formula & space group & case & functional & remark & result & measured \\
\hline
CdHg3Te4 & Amm2 & +1.8% shear strain between [001] and [100] & Stillinger-Weber (force field) & - & energy relative to the unstrained cell 0.647 meV/atom; shear stress 0.344 GPa & - \\
CuHg2InSe4 & I-4 & - & SevenNet-0 (machine-learned potential) & - & volume 28 Å³ per atom & - \\
As2GaIn2Sb & P3m1 & - & HSE06 & - & formation energy -0.3 eV per atom & - \\
CdMg2O4Zn & I-4 & - & LDA & - & hole mass (harmonic mean over directions) 0.910 m_e; highest zone-centre vibration of the computed cell 574.0 cm⁻¹; energy of mixing from MgCdO2 and MgZnO2 in the I-42d structure 10.01 meV/atom & - \\
Bi2OS2 & Ibam & +3% shear strain between [100] and [001] & HISS+SOC & - & calculated band gap 1.8 eV & unstrained Bi2OS2 (tetragonal layered, CeOBiS2 type, P4/nmm): band gap = 0.99 eV (powder, diffuse reflectance) \\
Al2GaZr & I4/mmm & - & HSE06 & - & lowest optical phonon at the zone centre (negative if imaginary) 78.65 cm⁻¹ & - \\
WAlS4 & Cmmm & - & r²SCAN & without LO-TO splitting & highest zone-center phonon frequency 442 cm⁻¹ & - \\
NiGa & Cmcm & - & r²SCAN & - & lowest optical phonon at the zone centre (negative if imaginary) 68.47 cm⁻¹ & - \\
As2Ga3N & P3m1 & - & PBEsol & - & volume 19 Å³ per atom & - \\
cubic boron monoarsenide & F-43m & +0.8% uniaxial strain along [110] & PBEsol & - & energy relative to the unstrained cell 0.801 meV/atom; uniaxial stress, positive in tension 2.394 GPa & - \\
MoNi2 & P6/mmm & - & HSE06 & - & volume 12 Å³ per atom & - \\
GeSi2 & I4_1/amd & -1% uniaxial strain along [100] & HSE06 & - & calculated band gap 1.0 eV & - \\